Calculations on tetragonal NiPt (P4/mmm) (in the unit cell of RuPt) with DFT-HSE06 yield a density of states within about 0.2 eV of the Fermi level of 0.402 states/eV per atom, a spin polarisation near the Fermi level of -40.88 % and a largest spin moment on one atom of 1.324 μB. Measurements on unstrained Ni0.5Pt0.5 (alloy, Fm-3m) find an ordered moment of 0.28 μB (for Ni, magnetic diffuse neutron scattering). With HSEsol, we obtain for tetragonal V<sub>3</sub>Se<sub>2</sub> (I4/mmm) a theoretical band gap of 0.0 eV. Calculations on rhombohedral InSbGeTe<sub>4</sub> (R3m) with r2SCAN+rVV10 (remark: without LO-TO splitting) yield a highest zone-center phonon frequency of 173 cm-1. Calculations on CdZnSe2 (Pmc21) with DFT (LDA) yield a volume of 24 Å³/atom. With PBEsol+D3(BJ), we obtain for tetragonal ordered MgS<sub>0.4</sub>Te<sub>0.6</sub> (I-4m2) a hole mass (harmonic mean over directions) of 0.538 m_e. With DFT-PBEsol, we obtain for tetragonal ordered Ga<sub>0.5</sub>Al<sub>0.5</sub>N (P4/nmm) (at 2.5 GPa) a volume of 9 Å³/atom. Calculations on Cd2BiSbO6 (R-3) with HISS yield a mean electron effective mass of 0.70 m_e. Calculations on Pt3Se4S2 (C2/m) with rVV10 yield a volume of 21 Å³/atom. Calculations on tetragonal AgAlTe<sub>2</sub> (silver aluminum telluride) (I-42d) (uniaxial [110] strain of -0.8%) with DFT-PBEsol (remark: without LO-TO splitting) yield a highest zone-center phonon frequency of 313 cm-1. Calculations on tetragonal ordered Mg<sub>0.4</sub>Hg<sub>0.6</sub>Te (I-4m2) with DFT-PBEsol (remark: doubtful: the gap is so narrow that the bands may be inverted) yield a hole mass (harmonic mean over directions) of 0.090 m_e. Calculations on L12 TiCo3 (Pm-3m) (+2.4% biaxial strain in the (110) plane, other dimensions held) with DFT-PBEsol yield a net magnetic moment of 0.7 μB/atom. With DFT-r2SCAN, we obtain for trigonal BaBiAsO<sub>6</sub> (P312) a lowest optical phonon at the zone centre (negative if imaginary) of 90.63 cm⁻¹, a mean electronic relative permittivity of 3.810, a long-wavelength refractive index (mean over directions) of 1.952 and a birefringence (extraordinary less ordinary index) of -0.279. Calculations on tetragonal La<sub>6</sub>MnZnN<sub>2</sub> (I4/mmm) (+2.4% biaxial (110) strain at constant perpendicular cell length) with DFT-PBEsol yield a mean distance to the nearest neighbour of 2.619 Å, a shortest distance from Zn to its first shell of neighbours of 3.227 Å and a longest distance from Zn to its first shell of neighbours of 3.227 Å. With RPA@PBEsol, we obtain for tetragonal MoCuFeAl (P4mm) (remark: doubtful: it includes the strain energy of another functional's geometry) a formation energy of 0.0 eV/atom. With AM05, we obtain for trigonal BaLaGa<sub>2</sub>Ge<sub>2</sub> (P-3m1) (remark: doubtful: it includes the strain energy of another functional's geometry) a formation energy of -0.7 eV/atom. Calculations on orthorhombic LaHf<sub>2</sub>CoIr (Cmcm) with DFT-HSE06 yield a density of states within about 0.2 eV of the Fermi level of 0.710 states/eV per atom. Calculations on Rh3In (Pm-3m) (on the lattice of Pt3In) with HISS yield a density of states within about 0.2 eV of the Fermi level of 0.608 states/eV per atom and a mean Fermi velocity of 5.112 10⁵ m/s. Calculations on orthorhombic InCl (indium(I) chloride) (Cmcm) (ε<sub>biax</sub> = +1.5% in the (001) plane) with DFT (LDA) yield an energy relative to the unstrained cell of 0.384 meV/atom and a mean in-plane stress, positive in tension of 0.371 GPa. Calculations on Ba2LiO3 (Immm) with DFT-HSE06 yield a volume of 17 Å³/atom. Calculations on rhombohedral Sc<sub>6</sub>TeO<sub>12</sub> (R-3) with DFT-PBEsol yield a volume of 11 Å³/atom. Calculations on orthorhombic NbPt (Pmma) with optB86b-vdW (remark: without LO-TO splitting) yield a highest zone-center phonon frequency of 211 cm-1. Calculations on rhombohedral Mg<sub>3</sub>BeS<sub>2</sub>Se<sub>2</sub> (R3m) with DFT-PBEsol yield an elastic constant C13 of 39.32 GPa, an elastic constant C33 of 115.8 GPa, an elastic constant C44 of 11.29 GPa, a Poisson's ratio (Hill average) of 0.374, a longitudinal speed of sound in a polycrystal of 5.198 km/s and a transverse speed of sound in a polycrystal of 2.331 km/s. Calculations on orthorhombic HgSiS (Pmn2<sub>1</sub>) with DFT-r2SCAN yield a shear modulus (Hill average) of 8.91 GPa, a Young's modulus (Hill average) of 23.42 GPa, a Poisson's ratio (Hill average) of 0.314, a longitudinal speed of sound in a polycrystal of 2.314 km/s and a transverse speed of sound in a polycrystal of 1.205 km/s. Calculations on Mg2LiNi (P4/mmm) (on the lattice of Mg2PdNi) with DFT-HSE06 yield a net magnetic moment of 0.0 μB/atom. Calculations on tetragonal TiNbWAl (P4mm) with DFT-HSE06 yield a density of states within about 0.2 eV of the Fermi level of 0.388 states/eV per atom and a mean Fermi velocity of 3.026 10⁵ m/s. With r2SCAN+D3(BJ), we obtain for tetragonal ScZrCuZn (P4mm) a volume of 17 Å³/atom. With mBEEF, we obtain for hexagonal BaSrMg<sub>4</sub>Ag<sub>6</sub> (P6/mmm) a volume of 23 Å³/atom. Calculations on orthorhombic Y<sub>2</sub>Ni<sub>2</sub>Ga (Immm) (ε<sub>biax</sub> = +0.75% in the (001) plane) with PET-OMat-S (machine-learned potential) yield a lowest optical phonon at the zone centre (negative if imaginary) of 115.5 cm⁻¹. Calculations on chalcopyrite AuInTe<sub>2</sub> with DFT-r2SCAN (remark: without LO-TO splitting) yield a highest zone-center phonon frequency of 164 cm-1. With optB88-vdW, we obtain for tetragonal TaFeIr<sub>2</sub> (I-4m2) (remark: not the ground state) a density of states within about 0.2 eV of the Fermi level of 1.067 states/eV per atom, a mean Fermi velocity of 2.544 10⁵ m/s, a spin polarisation near the Fermi level of 3.82 % and a largest spin moment on one atom of 2.290 μB. Calculations on Cu3Au-type VIr<sub>3</sub> with SevenNet-l3i5 (machine-learned potential) (remark: without LO-TO splitting) yield a highest zone-center phonon frequency of 171 cm-1. Calculations on La2Cu4Zn2GaSn (C222) with DFT-r2SCAN yield a theoretical band gap of 0.0 eV.